DFT (r2SCAN) gives LiAgHgI4 (lithium silver mercury iodide) (#16) an energy above competing phases of 6 meV/atom.

DFT (r2SCAN) predicts that NaMgAs (sodium magnesium arsenide) (#129) has an electronic permittivity by r2SCAN of 6.69.

DFT (r2SCAN) predicts that the GeNb6Sb (2 2 1) surface (#200) has a work function of 3.8 eV.

DFT (r2SCAN) gives intermetallic CaAu2 (#191) a volume of 23 Å³ per atom. Experimentally, CaAu2 (Imma) has a volume of 21.88 Å³/atom (diffraction).